{"formula": "PtTaGe", "sg": "P4/nmm, tetragonal", "xc": "r2SCAN", "a-axis length [Å]": 3.923, "c-axis length [Å]": 6.637, "ρ [g/cm³]": 14.59, "average nearest-neighbour interatomic distance [Å]": 2.616, "shortest bond length from Ta to its first coordination sphere [Å]": 2.774, "longest center-to-vertex distance in the Ta coordination polyhedron [Å]": 2.879}
{"formula": "HfTiO4", "sg": "I-4m2", "case": "+0.8% biaxial strain in the (001) plane", "xc": "LDA", "a-axis length [Å]": 3.881, "c-axis length [Å]": 9.847, "ρ [g/cm³]": 6.502, "average nearest-neighbour interatomic distance [Å]": 1.965, "shortest bond length from O to its first coordination sphere [Å]": 1.947, "longest center-to-vertex distance in the O coordination polyhedron [Å]": 2.113, "expt.": "unstrained HfTiO4 (Pbcn): density = 7.21 g/cm³"}
{"formula": "GaScYN₃", "sg": "Imm2, orthorhombic", "case": "-1.5% biaxial strain in the (001) plane", "xc": "PBEsol", "a-axis length [Å]": 3.148, "b lattice parameter [Å]": 4.593, "c-axis length [Å]": 9.580, "ρ [g/cm³]": 5.889, "average nearest-neighbour interatomic distance [Å]": 2.180, "shortest bond length from Y to its first coordination sphere [Å]": 2.288}
{"formula": "nordenskiöldine (CaB₂SnO₆)", "case": "at 3 GPa", "xc": "PBEsol", "a-axis length [Å]": 4.856, "c-axis length [Å]": 15.81, "ρ [g/cm³]": 4.264, "average nearest-neighbour interatomic distance [Å]": 1.542, "shortest bond length from O to its first coordination sphere [Å]": 1.379, "longest center-to-vertex distance in the O coordination polyhedron [Å]": 1.379, "expt.": "CaB2SnO6 (R-3) at ambient pressure: a = 4.86, c = 15.95 Å; CaB2SnO6 (nordenskioldine, dolomite type, R-3) at ambient pressure: density = 4.2 g/cm³ (measured specific gravity)"}
{"formula": "Ni₂Pd₃CoFe₂", "sg": "Pmmm, orthorhombic", "case": "+3% biaxial strain in the (100) plane", "xc": "LDA", "a-axis length [Å]": 3.438, "b lattice parameter [Å]": 3.818, "c-axis length [Å]": 7.449, "ρ [g/cm³]": 10.31, "average nearest-neighbour interatomic distance [Å]": 2.496, "shortest bond length from Pd to its first coordination sphere [Å]": 2.501}
{"formula": "Al₇Co₄Ir", "sg": "Pmmm, orthorhombic", "case": "+1% biaxial strain in the (001) plane", "xc": "PBE", "a-axis length [Å]": 4.210, "b lattice parameter [Å]": 5.341, "c-axis length [Å]": 8.098, "ρ [g/cm³]": 5.624, "average nearest-neighbour interatomic distance [Å]": 2.436, "shortest bond length from Co to its first coordination sphere [Å]": 2.400}
{"formula": "SnAuNi₂", "sg": "Cmcm, orthorhombic", "case": "+1.2% biaxial strain in the (001) plane", "xc": "PBEsol", "a-axis length [Å]": 6.139, "b lattice parameter [Å]": 8.886, "c-axis length [Å]": 4.228, "ρ [g/cm³]": 12.47, "average nearest-neighbour interatomic distance [Å]": 2.586, "shortest bond length from Ni to its first coordination sphere [Å]": 2.572}
{"formula": "Zr₂Hf₂C₃N", "sg": "R-3m, rhombohedral", "xc": "PBEsol", "a-axis length [Å]": 3.265, "c-axis length [Å]": 31.95, "ρ [g/cm³]": 9.956, "average nearest-neighbour interatomic distance [Å]": 2.279}
{"formula": "Lu2SiO5", "sg": "P21/c", "xc": "PBE", "a-axis length [Å]": 9.124, "b lattice parameter [Å]": 6.597, "c-axis length [Å]": 6.692, "ρ [g/cm³]": 7.671, "average nearest-neighbour interatomic distance [Å]": 1.848, "angle between the a and c axes of the conventional cell [degrees]": 100.1, "expt.": "a = 8.987, b = 6.706, c = 6.595 Å (X-ray diffraction, on the paper's own axes); Lu2SiO5 (C2/c): density = 7.4 g/cm³ (298 K, Ce-activated)"}
{"formula": "ordered PbZr₀.₅Ti₀.₅O₃", "sg": "Pmm2, orthorhombic", "xc": "PBEsol", "a-axis length [Å]": 4.008, "b lattice parameter [Å]": 7.934, "c-axis length [Å]": 4.274, "ρ [g/cm³]": 7.937, "average nearest-neighbour interatomic distance [Å]": 2.033, "shortest Pb–X distance (X any atom) [Å]": 2.469}
{"formula": "GaCo₂La₂B₂", "sg": "C2/c, monoclinic", "xc": "PBE", "a-axis length [Å]": 16.17, "b lattice parameter [Å]": 5.944, "c-axis length [Å]": 10.16, "angle between the a and c axes of the conventional cell [degrees]": 113.5}
{"formula": "AgAuCu₂", "sg": "Pmm2, orthorhombic", "case": "+0.5% biaxial strain in the (001) plane", "xc": "PBEsol", "a-axis length [Å]": 2.764, "b lattice parameter [Å]": 4.353, "c-axis length [Å]": 4.795, "ρ [g/cm³]": 12.43, "average nearest-neighbour interatomic distance [Å]": 2.696, "shortest bond length from Ag to its first coordination sphere [Å]": 2.705}